Simulation summary

r2SCAN predicts that a (21-30) slab of SrGaAsO in P6_3mc has a surface energy σ of 0.75 J m-2.
r2SCAN+D4 gives C2H4O2SeS in Pc a cell volume per atom of 11.6 Å³ per atom. In the lab, C2H4O2SeS (Pc) shows a volume of 11.87 Å³/atom (173 K, diffraction).
r2SCAN gives a (201) slab of Cd2Ge2AsP3 in C2 a surface energy σ of 0.70 J m-2.
r2SCAN gives LuB2C in Pbam a calculated VBM–CBM gap of 0.00 eV.